Computed values

Crystal & Symmetry & Case & Functional & Remark & Energy of formation [eV per atom] & lab value \\
\hline
trigonal Sc2O3 (scandium oxide) & P-3m1 & - & MACE-MPA-0 (machine-learned potential) & - & -3.58 & Sc2O3 (Ia-3): formation enthalpy = -1910.6 kJ/mol \\
orthorhombic Zr2Ti2SiGe & Amm2 & 1/1 SL & r²SCAN & - & -0.70 & - \\
monoclinic PdPt3Si4 & Pm & - & r²SCAN & - & -0.65 & - \\
rhombohedral NiCoSi4 & R-3m & - & MS2 & doubtful: it includes the strain energy of another functional's geometry & -0.27 & - \\
CoPtNi & Imm2 & - & PBEsol & - & -0.07 & - \\
orthorhombic CdLaLiSbAs & Pmmm & 1/1 SL & PBEsol & - & -0.68 & - \\
trigonal GaIn3Te2S2 & P3m1 & - & r²SCAN+D3(BJ) & - & -0.50 & - \\
tetragonal Sn6SiGe & P-4m2 & 1/1 SL & PET-MAD-S 1.6 (machine-learned potential) & - & 0.07 & - \\
tetragonal Al2Cu2AgNi & P4mm & 1/1 SL & PBE & - & -0.23 & - \\
trigonal Pb2NbTaS4 & P-3m1 & 2/2 SL & PBEsol & - & -0.97 & - \\
ZrS2 & - & sheet & LDA+SOC & doubtful: it includes the strain energy of another functional's geometry & -1.63 & - \\
LaTeF & P63mc & - & WC & doubtful: it includes the strain energy of another functional's geometry & -2.52 & - \\
antiperovskite CdCNi3 & - & - & optB88-vdW & doubtful: it includes the strain energy of another functional's geometry & -0.02 & - \\
tetragonal B2TaNbO8 & I-4m2 & 1/1 SL & PBEsol & - & -2.75 & - \\
monoclinic PtPdGeSi & Pm & 1/1 SL & LDA & doubtful: it includes the strain energy of another functional's geometry & -0.58 & - \\
orthorhombic TaHfLi2 & Pmm2 & - & PET-OMAD-S (machine-learned potential) & - & 0.38 & - \\
CuAuAgIn & P4/mmm & 2 + 2 superlattice & PET-MAD-S 1.6 (machine-learned potential) & - & -0.04 & - \\
cubic Ag2LiGe & Fm-3m & - & LAK & doubtful: it includes the strain energy of another functional's geometry & 0.00 & - \\
monoclinic NbVCN & Pm & - & MACE-MPA-0 (machine-learned potential) & - & -0.56 & - \\
orthorhombic CuCsS2 & Cmcm & - & PBEsol & - & -0.60 & - \\
trigonal PtSTe & P3m1 & - & PBE+D3(BJ) & - & -0.39 & - \\
triclinic In3Mg3SiGe & P1 & 2/2 SL & RPBE & - & 0.04 & - \\
rhombohedral NbTaLiKO6 & R3 & 2/2 SL & PBEsol & - & -2.63 & - \\
triclinic CuCoAs4 & P-1 & - & MACE-MPA-0 (machine-learned potential) & - & -0.05 & - \\
WTe2 (tungsten ditelluride) & - & two-dimensional crystal & PET-OMat-S (machine-learned potential) & doubtful: it includes the strain energy of another functional's geometry & -0.08 & - \\
trigonal Al2Cr2MoNbC2 & P3m1 & 2/2 SL & PBE & doubtful: it includes the strain energy of another functional's geometry & -0.21 & - \\
rhombohedral InAlZn2P2S2 & R3m & 1/1 SL & PBEsol & - & -0.56 & - \\
wurtzite magnesium selenide & P6_3mc & - & LDA & - & -1.24 & MgSe (Fm-3m): formation enthalpy = -293 kJ/mol (powder, tabulated experimental enthalpy) \\
RuFe2 & Fmmm & - & PBEsol & doubtful: it includes the strain energy of another functional's geometry & 0.22 & - \\
Sn4SSe2Te & Pmmm & - & LDA & - & -0.35 & - \\
CoCuGaAs & Pmn21 & - & SevenNet-l3i5 (machine-learned potential) & doubtful: it relaxed to a cell whose proportions differ from the given one's by over 8% & -0.12 & - \\
Ba2AsPBr2 & P1 & 1 + 1 superlattice & PBEsol & - & -1.01 & - \\